{"formula": "Fe2Co4InPb", "sg": "R-3m, #166", "xc": "SevenNet-0 (machine-learned potential)", "V/N [Å³ per atom]": 14}
{"formula": "ordered Hf0.25Ti0.75O2", "sg": "Cm, #8", "xc": "GFN1-xTB (tight binding)", "remark": "doubtful", "computed minimum direct band gap [eV]": 1.975}
{"formula": "InGa3Al2Sb6", "sg": "Cm", "xc": "DFT-PBEsol", "computed bandgap energy [eV]": 0.2}
{"formula": "KAu2BN2", "sg": "I4/mmm, #139", "xc": "PET-OMAD-S (machine-learned potential)", "remark": "without LO-TO splitting", "highest Γ-point phonon frequency [cm⁻¹]": 1658}
{"formula": "GeSi2N4", "sg": "P21/m, #11", "case": "(010) biaxial strain, ε = +1%", "xc": "TPSS", "computed minimum direct band gap [eV]": 3.711}
{"formula": "BaMn2As2", "sg": "I4/mmm", "case": "spins alternating (100) planes", "xc": "DFT-PBE", "magnetization M [Bohr magnetons per atom]": 0.0}
{"formula": "Mn3NiN", "sg": "P-4m2, #115", "xc": "DFT-PBEsol", "magnetization M [Bohr magnetons per atom]": 0.0}
{"formula": "In4GaP2As3", "sg": "R3m", "xc": "DFT-r2SCAN", "remark": "doubtful: the gap is so narrow that the bands may be crossed or inverted", "computed minimum direct band gap [eV]": 0.131}
{"formula": "TiCrP", "sg": "P-62m", "case": "at 5 GPa", "xc": "rSCAN", "electronic DOS in a window of about ±0.2 eV centered on the Fermi energy [states/eV per atom]": 0.478}
{"formula": "low quartz (SiO2)", "case": "(0001) biaxial strain, ε = -1%", "experiment": "unstrained SiO2 (P42/mnm): optical gap = 8.75 eV (single crystal, 290 K, optical absorption threshold)", "xc": "DFT-PBE", "computed minimum direct band gap [eV]": 5.947}
{"formula": "AgBiNb4O12", "sg": "P-1, #2", "xc": "DFT-PBE", "density [g/cm3]": 4.525, "mean distance to the closest neighbouring atom [Å]": 1.898, "unit-cell parameter a [Å]": 5.875, "unit cell dimension b [Å]": 7.666, "c lattice constant [Å]": 7.708, "⟨d⟩ from the Nb site to its 5 NNs [Å]": 1.964}
{"formula": "ordered Mg0.5Cd0.5Sn0.5Ge0.5O3", "sg": "R3, #146", "xc": "GLLB-SC", "computed bandgap energy [eV]": 3.6}
{"formula": "ordered Sc0.25Ga0.5Al0.25N", "sg": "P3m1, #156", "case": "pressure: 4 GPa", "xc": "DFT (LDA)", "computed bandgap energy [eV]": 2.6}
{"formula": "Sn2Pb5Si", "sg": "R3m, #160", "xc": "PW91", "E_form [eV per atom]": 0.3}
{"formula": "TaP", "sg": "P-6m2, #187", "experiment": "TaP (I41md): highest zone-centre phonon = 411 cm⁻¹ (single crystal, Raman at room temperature)", "xc": "PET-OMAD-S (machine-learned potential)", "remark": "without LO-TO splitting", "highest Γ-point phonon frequency [cm⁻¹]": 371}
{"formula": "Cs2KInI6", "sg": "Fm-3m, #225", "case": "+2.4% (001) biaxial strain, out-of-plane dimension fixed", "xc": "DFT-PBE", "remark": "doubtful", "hole conductivity effective mass (directional harmonic mean) [m_0]": 1.311}
{"formula": "SrGaSiH", "sg": "P3m1, #156", "xc": "PET-OMAD-S (machine-learned potential)", "lowest ω_opt(Γ) (< 0 if imaginary) [cm⁻¹]": 129.2}
{"formula": "PdCoNi2", "sg": "F-43m, #216", "xc": "DFT-r2SCAN", "magnetization M [Bohr magnetons per atom]": 0.9}
{"formula": "Ga2Ge2Se2S3", "sg": "P3m1", "xc": "PET-OMat-S (machine-learned potential)", "remark": "doubtful: it includes the strain energy of another functional's geometry", "E_form [eV per atom]": -0.3}
{"formula": "NdPb2VO6", "sg": "C2/c, #15", "xc": "PBE+U", "E_form [eV per atom]": -2.3}
{"formula": "MoReS2Se2", "sg": "P-6m2", "xc": "DFT (LDA)", "electronic DOS in a window of about ±0.2 eV centered on the Fermi energy [states/eV per atom]": 0.467}
{"formula": "hexagonal close-packed Cd", "case": "+2% (0001) biaxial strain, out-of-plane dimension fixed", "xc": "DFT-PBE", "mean distance to the closest neighbouring atom [Å]": 3.096, "shortest bond length from Cd to its first coordination sphere [Å]": 3.096, "d_max from Cd to its first coordination shell [Å]": 3.361}
{"formula": "GaS", "sg": "R-3m", "experiment": "a = 3.605, c = 23.45 Å (3-layer polytype, powder X-ray diffraction); GaS (hexagonal (lamellar), P63/mmc): density = 3.86 g/cm³", "xc": "PBE+D3(BJ)", "unit-cell parameter a [Å]": 3.601, "c lattice constant [Å]": 23.07, "density [g/cm3]": 3.915, "mean distance to the closest neighbouring atom [Å]": 2.344, "minimum Ga–neighbor distance d_min [Å]": 2.344}
{"formula": "W2MoSi6", "sg": "C222, #21", "xc": "DFT-r2SCAN", "E_form [eV per atom]": -0.3}
{"formula": "Hf5Zr2N7", "sg": "C2/m", "xc": "DFT-PBE", "electronic DOS in a window of about ±0.4 eV centered on the Fermi energy [states/eV per atom]": 0.307}
{"formula": "rock-salt BaTe", "experiment": "volume = 42.62 Å³/atom (diffraction)", "xc": "MACE-MPA-0 (machine-learned potential)", "V/N [Å³ per atom]": 44}
{"formula": "WMoRu6", "sg": "P-6m2", "case": "+1% biaxial strain in the (0001) plane", "xc": "DFT-PBEsol", "electronic DOS in a window of about ±0.2 eV centered on the Fermi energy [states/eV per atom]": 1.025, "strain energy per atom [meV/atom]": 5.304, "average of the two in-plane principal stresses (tension taken as positive) [GPa]": 6.284}
{"formula": "Ti4CN3", "sg": "Cmmm, #65", "xc": "DFT-PBE", "electronic DOS in a window of about ±0.2 eV centered on the Fermi energy [states/eV per atom]": 0.372}
{"formula": "MgGeN2", "sg": "P3m1, #156", "experiment": "MgGeN2 (Pna21): band gap = 4.28 eV (film, optical transmittance)", "xc": "HSE06@PBE", "computed minimum direct band gap [eV]": 1.471}
{"formula": "MnCoNi6", "sg": "R-3m, #166", "case": "pressure: 8 GPa", "xc": "DFT-PBEsol", "relative volume variation [%]": -3.545}
{"formula": "BaAg2Se2", "sg": "I4/mmm, #139", "case": "(001) biaxial strain, ε = -2%", "xc": "DFT-PBE", "unit-cell parameter a [Å]": 4.159, "c lattice constant [Å]": 14.41, "density [g/cm3]": 6.809, "mean distance to the closest neighbouring atom [Å]": 2.917, "shortest bond length from Se to its first coordination sphere [Å]": 2.792, "d_max from Se to its first coordination shell [Å]": 2.792}
{"formula": "PbCd2SeTe2", "sg": "Imm2, #44", "xc": "DFT-PBEsol", "conduction-band effective mass [m_0]": 0.32}